r2SCANh run on BaSrW2O2N4 in Pc finished: calculated band gap = 1.9 eV
DD-RSH-CAM with spin-orbit coupling run on SrZn2P2 in P-3m1 finished: calculated band gap = 1.5 eV; vs measured: band gap 1.7 eV (powder, diffuse reflectance)
r2SCAN0 run on orthorhombic CaWO4 in Cmcm finished: calculated band gap = 7.3 eV
HSE run on alpha-Y2Si2O7 finished: calculated band gap = 6.5 eV
HSE run on tetragonal MgZnSb4 in P4_1 finished: calculated band gap = 1.4 eV
HSE run on cubic Pb3CdTe4 in Pm-3m finished: calculated band gap = 0.0 eV
HSE run on rhombohedral Ag3Cd3Ga11Te20 in R3 finished: calculated band gap = 1.8 eV
r²SCAN run on hexagonal GaP in P6_3/mmc finished: calculated band gap = 0.0 eV; vs measured: GaP (phase not stated): band gap 2.26 eV (near room temperature)
r2SCAN+rVV10 run on AgBi4Te2 in P-3m1 finished: calculated band gap = 0.0 eV
HSE run on triclinic GaSe3 in P-1 finished: calculated band gap = 2.4 eV
DFT-LDA run on rhombohedral Al3B4 in R-3m finished: calculated band gap = 0.0 eV
HSE run on cubic LiTaIrGa in F-43m finished: calculated band gap = 1.4 eV